First-principles data

Task: estimate the HSE06@PBE result for LuGaAl2O6 in C2/m, monoclinic.
Answer: theoretical Eg 5.6 eV

Q: What does PBE give for stishovite (SiO2) in P42/mnm, tetragonal (under uniaxial strain of +4.5% in the [110] direction)?
A: The theoretical Eg is 5.0 eV.
As measured, unstrained SiO2 (P42/mnm) has an optical gap of 8.75 eV (single crystal, 290 K, optical absorption threshold).

Task: estimate the PBEsol result for AuIn in Cmmm.
Answer: theoretical Eg 0.0 eV
Experiment gives AuIn (phase not stated) a band gap of 0 eV (a metal, no gap).

Task: estimate the PBE result for SrZn2Sb2 in P-3m1, trigonal (under an applied pressure of 1 GPa).
Answer: theoretical Eg 0.0 eV
In experiments on SrZn2Sb2 (P-3m1) at ambient pressure, the band gap is 0.27 eV (polycrystal, thermal gap from the Seebeck maximum).

Q: What does AM05 give for GeTe in F-43m, cubic?
A: The theoretical Eg is 0.0 eV.
Experiment gives GeTe (amorphous) an optical gap of 0.5 eV (300 K, photon energy where absorption coefficient is 100 cm-1, optical absorption).

Task: estimate the LDA result for h-BN (+2.4% equibiaxial strain in (0001), other strain components zero).
Answer: theoretical Eg 3.2 eV
Measurements on unstrained BN (hexagonal (α-BN), P63/mmc) find a band gap of 6.0 eV (approximate).

Task: estimate the rev-vdW-DF2 result for YScInN3 in I4mm, tetragonal ((100) in-plane biaxial strain of -2%).
Answer: theoretical Eg 0.5 eV

Q: What does PBE+D3(BJ) give for AgBiO2 in R-3m, rhombohedral ((0001) in-plane biaxial strain of +1.5%)?
A: The theoretical Eg is 0.9 eV.

Task: estimate the vdW-DF result for ordered In1.5Ga1.5N2Sb in Cm, monoclinic.
Answer: theoretical Eg 0.0 eV

Task: estimate the GW (G0W0@PBE) result for GeH in P-3m1, trigonal (with the lattice vectors of SiH).
Answer: theoretical Eg 2.5 eV

Q: What does LDA give for ordered PbZr0.5Ti0.5O3 in Pmm2, orthorhombic (+2.25% equibiaxial strain in (010), other strain components zero)?
A: The theoretical Eg is 2.2 eV.

Task: estimate the mBJ result for MgCd2Te3 in P3m1 (-1% biaxial strain in the (0001) plane).
Answer: theoretical Eg 2.1 eV

Task: estimate the LDA result for FePtNi6 in Fm-3m, cubic.
Answer: theoretical Eg 0.0 eV

Q: What does GW (G0W0@PBE) give for Si3C5 in P-43m (-2.25% biaxial strain in the (001) plane, other dimensions held)?
A: The theoretical Eg is 2.0 eV.

Q: What does MS2 give for TlIn in R-3m, rhombohedral?
A: The theoretical Eg is 0.0 eV.
As measured, TlIn (phase not stated) has a band gap of 0 eV (a metal, no gap).

Q: What does HSE06 give for FeSeS in Pmn21, orthorhombic?
A: The theoretical Eg is 1.7 eV.

Task: estimate the GW (G0W0@PBEsol) result for 3C-AlN ((111) in-plane biaxial strain of +1.5%).
Answer: theoretical Eg 4.6 eV
When unstrained AlN (zincblende, F-43m) is measured, the band gap is 5.34 eV.

Task: estimate the r2SCAN result for Pt3SSe3Te2 in P3m1, trigonal ((0001) in-plane biaxial strain of +1.5%).
Answer: theoretical Eg 0.0 eV

Task: estimate the vdW-DF-cx result for Ta6CN2 in P312.
Answer: theoretical Eg 0.0 eV

Task: estimate the GW (G0W0@PBE) result for NaCl-type BaO.
Answer: theoretical Eg 3.2 eV
Measurements on it find a band gap of 3.95 eV.

Task: estimate the HSE06@PBE result for ordered W0.25Mo0.75S1.25Se0.75 in Cm, monoclinic.
Answer: theoretical Eg 1.2 eV

Task: estimate the PBE0@PBE result for NaYZr2O6 in Amm2, orthorhombic.
Answer: theoretical Eg 5.7 eV

Q: What does PBEsol give for hexagonal La2O3 in P-3m1, trigonal (ε = +3% along [11-20], all other strain components zero)?
A: The theoretical Eg is 3.7 eV.
Experiment gives unstrained La2O3 (P-3m1) a band gap of 5.4 eV.

Q: What does GW (G0W0@PBE) give for ordered Mg0.5Zn0.5O in P3m1, trigonal ((0001) in-plane biaxial strain of +1.5%)?
A: The theoretical Eg is 3.4 eV.
In experiments on Mg0.5Zn0.5O (alloy), the band gap is 4.5 eV (film).

Q: What does PBE give for ordered In0.5Ga0.5P0.5Sb0.5 in Pmm2, orthorhombic (with the lattice vectors of InGaAsSb)?
A: The theoretical Eg is 0.0 eV.

Q: What does HSE06@PBE give for SnGe7SSe7 in Pm?
A: The theoretical Eg is 1.2 eV.

Task: estimate the PBE result for ordered In0.25Ga0.25Al0.5P in Cm, monoclinic ((001) in-plane biaxial strain of -4.5%).
Answer: theoretical Eg 0.9 eV

Q: What does PBE give for HfMo3N4 in P-3m1, trigonal (-4.5% equibiaxial strain in (0001), other strain components zero)?
A: The theoretical Eg is 0.0 eV.

Task: estimate the GW (G0W0@PBE) result for Na2InScO4 in P-3m1, trigonal (with the lattice vectors of Cu2InScO4).
Answer: theoretical Eg 2.8 eV

Task: estimate the GLLB-SC result for Al2SeS in P3m1 (+1.5% biaxial strain in the (0001) plane).
Answer: theoretical Eg 2.3 eV

Task: estimate the PBE result for Zr3HfO8 in P-4m2.
Answer: theoretical Eg 4.2 eV

Q: What does HSE06 give for ZrSSe in P3m1?
A: The theoretical Eg is 1.1 eV.
Measurements on ZrSSe (P-3m1) find a band gap of 1.46 eV (single crystal, n-type, approximate).